First-principles data

With HSE06, we obtain for ordered Ba0.5Sr0.5TiO3 (Fm-3m) a V/N of 12.2 Å³/atom.

Calculations on L12 TiRh3 with RPBE yield a V/N of 14.5 Å³/atom. In experiments on TiRh3 (Pm-3m), the volume is 13.96 Å³/atom (diffraction).

Calculations on C15 ZrMo2 (Fd-3m) with r²SCAN yield a C44 of 67.0 GPa and a C66 of 67.0 GPa.

Calculations on alpha-rhodium(III) oxide (single point on the r2SCAN geometry) with G₀W₀@r2SCAN yield a calculated lowest direct bandgap of 1.84 eV. Experiment gives Rh2O3 (III, Pbca) a band gap of 1.2 eV.

Calculations on UO (Fm-3m) with PBE yield a unit-cell edge length a of 4.865 Å. In the lab, it shows a = 4.91 Å (rock salt, sample also contained U).

Calculations on chalcopyrite copper gallium telluride (I-42d) with SCAN yield an enthalpy of formation of -0.28 eV/atom. In the lab, it shows a formation enthalpy of -168.2 kJ/mol.

With DD-RSH-CAM with spin-orbit coupling, we obtain for K3Ta2AsSe11 (Cc) (at the r2SCAN+rVV10 geometry) a calculated lowest direct bandgap of 2.31 eV.

Calculations on Ba2V2Te2O11 (P21/m) with r2SCAN+rVV10 yield a V/N of 15.9 Å³/atom. In the lab, it shows a volume of 16.18 Å³/atom (293 K, diffraction).

With revPBE+D3, we obtain for spinel MnV2O4 (remark: D3 may have made this false) an enthalpy of formation of -1.98 eV/atom.

With HSE06+D3, we obtain for Bi2I4O13 (P212121) a calculated lowest direct bandgap of 4.46 eV.

With HSE06, we obtain for cubic lithium iodide (at the r2SCAN+rVV10 geometry) (remark: on the structure from r²SCAN+rVV10) an electronic contribution to the dielectric constant of 3.92. Measurements on LiI (Fm-3m) find an electronic permittivity of 3.8.

With PBE0, we obtain for D022 vanadium trialuminide a V/N of 14.3 Å³/atom.